How well do first-principles methods describe SrCrF6 (R-3m)?

### Volume
| source | value | notes |
|---|---|---|
| DFT-LDA | 11.48 Å³/atom | calculated |
| MACE-MPA-0 (machine-learned potential) | 13.65 Å³/atom | calculated |
| r2SCAN meta-GGA | 12.45 Å³/atom | calculated |
| GGA-PBEsol | 12.39 Å³/atom | calculated |
| vdW-DF2 | 13.25 Å³/atom | calculated |
| mBEEF | 12.91 Å³/atom | calculated |
| WC | 12.2 Å³/atom | calculated |
| SOGGA11 | 16.33 Å³/atom | calculated |
| measured | 12.52 Å³/atom | diffraction |

### Lattice constant c
| source | value | notes |
|---|---|---|
| GGA-PBEsol | 6.799 Å | calculated |
| r2SCAN meta-GGA | 6.843 Å | calculated |
| measured | 6.863 Å | diffraction |

### Lattice constant a
| source | value | notes |
|---|---|---|
| GGA-PBEsol | 7.1 Å | calculated |
| r2SCAN meta-GGA | 7.103 Å | calculated |
| measured | 7.109 Å | - |